Formula & Symmetry & Case & expt. & Functional & Remark & Result \\
\hline
Cr2N & I41/amd & - & - & WC & - & D(E) averaged from about 0.2 eV below to about 0.2 eV above EF 0.992 states/eV per atom \\
MgLaNi2Sb2 & P-3m1 & lattice parameters set to MgLaNi2As2 values & - & mBEEF & - & D(E) averaged from about 0.2 eV below to about 0.2 eV above EF 0.426 states/eV per atom \\
C11H6ClO3P & P-1 & under 1.5 GPa pressure & C11H6ClO3P (P-1) at ambient pressure: volume 11.48 Å³/atom (143 K, diffraction) & PET-MAD-S 1.6+D3(BJ) (machine-learned potential) & - & volume 10.1 Å3/atom \\
Ti2Cr2CN3 & Cmm2 & - & - & HSE06 hybrid DFT & - & largest on-site spin moment 2.688 μB \\
HgGeTe & P3m1 & - & - & HSE06 hybrid DFT & - & computed band-gap energy 0.00 eV \\
full-Heusler MnCo2Ge & - & -2% biaxial strain parallel to (111) & unstrained MnCo2Ge (L21, Fm-3m): ordered moment 3.6 μB (for Mn) & rVV10 & - & D(E) averaged from about 0.2 eV below to about 0.2 eV above EF 0.309 states/eV per atom; mean magnitude of the group velocity on the Fermi surface 5.165 10⁵ m/s; spin polarization near EF 98.42 %; largest on-site spin moment 2.923 μB \\
ZrVCu2Ga4 & P4mm & - & - & HSE12s & - & D(E) averaged from about 0.2 eV below to about 0.2 eV above EF 0.385 states/eV per atom \\
Nb2MoRu & Fm-3m & - & - & RPA@r2SCAN & doubtful: it includes the strain energy of another functional's geometry & formation enthalpy -0.28 eV atom⁻¹ \\
Ba2Au3In4Ga & P-4m2 & -0.5% biaxial strain parallel to (100) & - & DFT (PBEsol) & - & volume 25.4 Å3/atom \\
Na2LiCoH6 & P-3m1 & - & - & MACE-MPA-0 (machine-learned potential) & - & isotropic shear modulus μ (Hill approximation) 16.18 GPa; E_Hill 41.47 GPa; elastic tensor component C11 62.73 GPa; elastic tensor component C12 19.87 GPa; elastic tensor component C13 6.20 GPa; elastic tensor component C33 96.55 GPa \\
SrNb2O6 & P-31m & - & - & DFT (PBEsol) & without LO-TO splitting & ω_max(Γ) 729 1/cm \\
WZr2S4Se2 & P-6m2 & - & - & r2SCAN+D3(BJ) & - & D(E) averaged from about 0.2 eV below to about 0.2 eV above EF 0.381 states/eV per atom \\
NbVI6 & P-31m & +1.5% uniaxial strain along [11-20] & - & r2SCAN+D3(BJ) & doubtful: the gap is so narrow that the bands may be crossed or inverted & computed band-gap energy 0.08 eV \\
CdSb2 & P-3m1 & - & - & DFT (PBEsol) & - & D(E) averaged from about 0.2 eV below to about 0.2 eV above EF 0.411 states/eV per atom; mean magnitude of the group velocity on the Fermi surface 8.838 10⁵ m/s \\
CS14 & R-3m & - & - & DFT-LDA & - & lowest optical-branch frequency at the BZ center (negative for an imaginary mode) 47.35 1/cm \\
tetragonal BiFeO3 & - & +1.5% strain applied along the [100] axis & BiFeO3 (perovskite): saturation moment per atom 0.01 μB (in a saturating field, 5 K, weak ferromagnetism of canted antiferromagnet, epitaxial film, SQUID magnetometry) & HSE06 hybrid DFT & - & magnetization M 0.00 μB per atom \\
V2IrNi2Si4 & P3m1 & -1% uniaxial strain along [0001] & - & DFT (PBEsol) & - & magnetization M 0.17 μB per atom \\
PdCu & Pnma & - & - & PET-OMat-S (machine-learned potential) & - & energy relative to the CsCl-type phase 22.75 meV/atom \\
Al2W2O7 & C2/m & - & - & HSE06 hybrid DFT & - & computed band-gap energy 0.00 eV \\
C22H12N2O2S & P-1 & - & - & HSE06+D3(BJ) & - & computed minimum direct energy gap 1.545 eV \\
Zr3TiS8 & R-3m & under 3 GPa pressure & - & r2SCAN0 & - & computed minimum direct energy gap 1.790 eV \\
L12 Fe3Ga & Pm-3m & -2.25% uniaxial strain along [111], other dimensions held & - & r2SCAN+rVV10 & - & magnetization M 1.79 μB per atom \\
Sc5SiSe4S & C2/m & -2% biaxial strain parallel to (001) & - & PET-OMAD-S (machine-learned potential) & - & strain energy 8.862 meV/atom; average in-plane normal stress (+ tensile, − compressive) -3.512 GPa \\
H2V2O5 & C2/m & +2.4% biaxial strain parallel to (001), zero out-of-plane strain & - & r2SCAN meta-GGA & - & magnetization M 0.22 μB per atom \\
TaIr3Al2 & P63/mmc & - & - & DFT (PBEsol) & without LO-TO splitting & ω_max(Γ) 372 1/cm \\
Hf4CoNi3Si4 & Pmm2 & on the lattice of V4CoNi3Si4 & - & HSE06 hybrid DFT & - & D(E) averaged from about 0.4 eV below to about 0.4 eV above EF 0.260 states/eV per atom \\
Pt3Se4Te2 & Cm & under 3 GPa pressure & - & HSE06+D3(BJ) & - & computed band-gap energy 0.00 eV \\
TiNi4Cu5 & P4/mmm & - & - & PET-OMat-S (machine-learned potential) & - & elastic tensor component C11 143.9 GPa; elastic tensor component C12 176.2 GPa; elastic tensor component C13 155.9 GPa; elastic tensor component C33 171.8 GPa; elastic tensor component C44 106.3 GPa \\
Sr3RuS6 & R-3c & - & - & DFT (PBEsol) & - & formation enthalpy -1.16 eV atom⁻¹ \\
BaZrN2 & P4/nmm & +1.5% strain applied along the [001] axis & - & r2SCAN meta-GGA & - & volume 18.4 Å3/atom \\
GaCuS2 & R-3m & - & GaCuS2 (gallite, I-42d): density 4.35 g/cm³ (calculated from X-ray cell) & HSE06 hybrid DFT & - & mass density 4.234 g/cm3; nearest-neighbor distance averaged over all atoms 2.222 angstrom; lattice constant a 3.604 angstrom; c lattice constant 20.65 angstrom; average nearest-neighbor distance at the 6-coordinate Ga site 2.451 angstrom \\
Mg3HgS4 & P-43m & - & - & r2SCAN-L & - & electron effective mass 0.24 mₑ \\